Simulation summary

* pyrite PtN2, Al(Pt), 1 out of 16: r²SCAN lattice constant a 4.816 Å, mean distance from the doped site to its 6 nearest neighbours 2.046 Å, change in volume per atom -0.282 %
* Sc3GeN (Cmcm, No. 63), Bi(Sc) (14-fold site), 1 out of 18: r²SCAN lattice constant a 3.335 Å, lattice constant b 11.56 Å, lattice constant c 8.806 Å, mean distance from the doped site to its 2 nearest neighbours 2.439 Å, change in volume per atom 1.469 %
* yttrium palladium rhodium germanide Y2Pd3RhGe4 (C222, No. 21), Au(Pd) (4-fold site), 1 out of 9: r²SCAN lattice constant a 5.788 Å, lattice constant b 5.777 Å, lattice constant c 10.83 Å, mean distance from the doped site to its 4 nearest neighbours 2.568 Å, change in volume per atom 0.566 %
* Y2ZnAl (P4/mmm): r²SCAN lattice constant a 3.559 Å, lattice constant c 7.273 Å
* La6CoZn2 intermetallic (P-62m, No. 189), Al(Zn), 1 out of 6: r²SCAN lattice constant a 8.825 Å, lattice constant c 3.789 Å, mean distance from the doped site to its 11 nearest neighbours 3.404 Å, change in volume per atom 0.207 %
* ZnPS3, sheet: HSE lattice constant a 6.009 Å, lattice constant b 6.164 Å, height between the outermost atoms 4.146 Å
* h-W2N3: r2SCAN+D3(BJ) lattice constant a 2.888 Å, lattice constant c 15.38 Å; vs experiment: a = 2.89, c = 15.286 Å
* Bi₂Ge₃O₉ (P6₃/m), Ir dopant on a Bi site, 1 in every 4 substituted: HSE lattice constant a 6.843 Å, lattice constant c 10.07 Å, mean distance from the doped site to its 3 nearest neighbours 1.955 Å, change in volume per atom -5.243 %
* rubidium potassium fluoride Rb4KF5 (Immm, No. 71): r²SCAN lattice constant a 3.934 Å, lattice constant b 5.583 Å, lattice constant c 19.73 Å
* Y6PtIn2 intermetallic (P-62m, No. 189): r²SCAN lattice constant a 8.696 Å, lattice constant c 3.882 Å
* V4Cr3Ir (P4/mmm), Zr substituting for V, 1 in 16: r²SCAN lattice constant a 4.166 Å, lattice constant c 5.901 Å, mean distance from the doped site to its 14 nearest neighbours 2.785 Å, change in volume per atom 2.107 %
* MoCoGa intermetallic (F-43m, No. 216), W(Mo), 1 out of 8: r²SCAN lattice constant a 5.582 Å, mean distance from the doped site to its 4 nearest neighbours 2.417 Å, change in volume per atom 0.036 %
* perovskite CaHfS3: r²SCAN lattice constant a 6.999 Å, lattice constant b 9.561 Å, lattice constant c 6.533 Å; vs experiment: a = 6.98, b = 9.54, c = 6.52 Å (quoted experimental cell, on the paper's own axes)
* Ni6Cu7Al intermetallic (Amm2, No. 38), Zn(Ni) (site 1 of 6), x_Zn = 16.7%: r²SCAN lattice constant a 4.111 Å, lattice constant b 2.567 Å, lattice constant c 30.21 Å, mean distance from the doped site to its 12 nearest neighbours 2.577 Å, change in volume per atom 2.273 %
* Ag2WSe4, Ta substituting for W in a sheet, 1 in 4: r²SCAN lattice constant a 6.042 Å, height between the outermost atoms 2.985 Å, mean distance from the doped site to its 4 nearest neighbours 2.429 Å, change in area per atom 0.427 %
* In2AlBSb4 (Pmm2, No. 25), Si(B), 1 out of 4: r²SCAN lattice constant a 4.399 Å, lattice constant b 8.673 Å, lattice constant c 6.208 Å, mean distance from the doped site to its 4 nearest neighbours 2.690 Å, change in volume per atom 2.191 %
* Zn4SSeTe2 (R3m, No. 160), Al(Zn) (next to 3 S and 1 Te), 1 out of 16: r²SCAN lattice constant a 4.156 Å, lattice constant c 40.21 Å, mean distance from the doped site to its 4 nearest neighbours 2.458 Å, change in volume per atom 1.119 %
* Fe7Co intermetallic (P4/mmm, No. 123): GGA-PBEsol lattice constant a 3.952 Å, lattice constant c 5.600 Å, density 8.541 g/cm³, mean distance to the nearest neighbour 2.421 Å, mean distance from Co to its 8 nearest neighbours 2.420 Å
* calcium tin selenide Ca2SnSe4 (Pbam, No. 55): r²SCAN lattice constant a 7.448 Å, lattice constant b 11.92 Å, lattice constant c 4.144 Å
* SrRh2Sn2 intermetallic (Cmme, No. 67), In(Sn) (5-fold site), 1 out of 12: r²SCAN lattice constant a 6.444 Å, lattice constant b 6.456 Å, lattice constant c 10.68 Å, mean distance from the doped site to its 5 nearest neighbours 2.679 Å, change in volume per atom 0.228 %
* TiMoAl6 intermetallic (P4/mmm, No. 123), Si(Al) (next to 8 Al and 4 Ti), 1 out of 24: r²SCAN lattice constant a 3.781 Å, lattice constant c 8.416 Å, mean distance from the doped site to its 12 nearest neighbours 2.755 Å, change in volume per atom -0.609 %
* CaPt4Al6 intermetallic (P-6m2, No. 187), Ge(Al) (5-fold site), 1 out of 18: r²SCAN lattice constant a 7.277 Å, lattice constant c 4.013 Å, mean distance from the doped site to its 5 nearest neighbours 2.596 Å, change in volume per atom 0.159 %
* Mg2AuSn intermetallic (P4/mmm, No. 123): r²SCAN lattice constant a 3.259 Å, lattice constant c 7.784 Å, density 7.317 g/cm³, mean distance to the nearest neighbour 2.917 Å, shortest distance between two atoms 2.807 Å
* palladium tantalum telluride PdTa2Te6 (C2/m, No. 12): r2SCAN+rVV10 lattice constant a 13.69 Å, lattice constant b 3.603 Å, lattice constant c 11.28 Å